{"compound": "CdI2-type MgI2", "space_group": "P-3m1", "method": "revTPSS", "remark": "it relaxed far from the starting structure", "length of lattice vector a [Å]": 4.179, "c lattice constant [Å]": 8.695, "measured": "a = 4.14 Å (CdI2 type)"}
{"compound": "CeNiC2", "space_group": "Amm2", "method": "GGA-PBEsol", "length of lattice vector a [Å]": 3.776, "lattice parameter b [Å]": 4.499, "c lattice constant [Å]": 5.907, "measured": "a = 3.874, b = 4.546, c = 6.159 Å (orthorhombic Amm2, 293 K, single crystal XRD, on the paper's own axes)"}